Computed values

Calculations on Hf₂MnGe₂ (hafnium manganese germanide) (#12) with r2SCAN yield a 4p orbital population per Ge atom (occupied states) of 3.1 and a centre of gravity of the occupied Ge 4p states with respect to the Fermi energy of -3.73 eV.

Calculations on NaGaSi2O6 (C2/c) with r2SCAN yield an incompressibility of 129 GPa. Experimentally, it has a bulk modulus of 122 GPa (clinopyroxene, 300 K).

Calculations on the Sc-Hf-Co-Al compound ScHfCo₂Al₄ (#38) with r2SCAN yield a 3d orbital population per Sc atom (occupied states) of 1.9, a centre of gravity of the occupied Sc 3d states with respect to the Fermi energy of -1.90 eV, a 5d orbital population per Hf atom (occupied states) of 3.1, a centre of gravity of the occupied Hf 5d states with respect to the Fermi energy of -2.30 eV, a 3d orbital population per Co atom (occupied states) of 8.0 and a centre of gravity of the occupied Co 3d states with respect to the Fermi energy of -1.56 eV.

With HSE06, we obtain for Ac₂HfN₂Se₂ (#139) a calculated Eg (direct) of 2.07 eV, a calculated Eg (with SOC) of 1.79 eV and a calculated lowest direct bandgap including spin-orbit interaction of 1.87 eV.

Calculations on MnHfSnO₆ (manganese hafnium tin oxide) (#102) with r²SCAN+U yield a 5p orbital population per Sn atom (occupied states) of 0.8, an occupied Sn 5p band center relative to the valence band maximum of -4.32 eV, a 2p orbital population per O atom (occupied states) of 5.0 and an occupied O 2p band center relative to the valence band maximum of -2.70 eV.

With r2SCAN, we obtain for CrB-type LuGa a shortest Ga–Ga bond length of 2.57 Å and a nearest-neighbour Lu–Ga distance of 2.97 Å.

Calculations on the Ce-Cr-Al compound CeCr₂Al₂₀ (#227) with r2SCAN yield a DOS at EF of 0.46 per eV per atom.

With r²SCAN+rVV10 shifted to the HSE06 gap, we obtain for ZnScInTe3 (Cmcm) a calculated absorption onset energy minus bandgap of 0.45 eV, a direct absorption onset at α = 10 μm⁻¹ of 2.12 eV, a direct contribution to the absorption coefficient at 589 nm of 9.4 per μm and an ideal solar cell efficiency η (thickness L = 0.5 μm, direct absorption) of 21.4 %.

With r²SCAN+U, we obtain for CuMnGaO₄ (copper manganese gallium oxide) (#91) an E_f of -1.7 eV atom⁻¹.

With r2SCAN, we obtain for the Y-Ag compound Y₅Ag (#123) a real dielectric function ε1(633 nm) of -0.79 and an absorptive part ε2 of the complex permittivity for 633 nm light of 14.

With r2SCAN, we obtain for Chevrel-phase NdMo₆Se₈ an optical reflectivity R at 450 nm of 43 %, an optical reflectivity R at 550 nm of 42 %, an optical reflectivity R at 633 nm of 43 % and an optical reflectivity R at 650 nm of 43 %.

With r2SCAN, we obtain for Ag₂Cr₃TaS₈ (silver chromium tantalum sulfide) (#1) a largest sphere-integrated spin magnetisation of 2.70 Bohr magnetons.

With r2SCAN, we obtain for the Ca-Pt-Zn compound Ca₂PtZn (#123) a σ_abs/V for a small spherical nanoparticle in water at λ = 400–700 nm of 37 μm²/μm³ and a σ_abs/V for a small spherical nanoparticle in water at λ = 700–1350 nm of 5.1 μm²/μm³.

With r2SCAN, we obtain for the Mg-Rh-Al compound MgRh₂Al (#123) a real dielectric function ε1(633 nm) of -3.8 and an absorptive part ε2 of the complex permittivity for 633 nm light of 16.

Calculations on Ca₃(BO₃)₂ (#58) with r2SCAN yield a 2p orbital population per B atom (occupied states) of 1.0, an occupied B 2p band center relative to the valence band maximum of -4.02 eV, a 2p orbital population per O atom (occupied states) of 5.1 and an occupied O 2p band center relative to the valence band maximum of -2.28 eV.

With r2SCAN, we obtain for NaPu(CO₃)₂ (#26) an electron effective mass mn* (density of states) of 11 m_e, an effective conduction band density of states (300 K) of 9e+20 cm^-3, a CB1–CB2 separation within the CBM spin channel of 0.00 eV, a separation between the spin-up and spin-down conduction band minima of 0.19 eV, an effective mass (holes) of 35 m_e and a hole density-of-states effective mass of 10 m_e.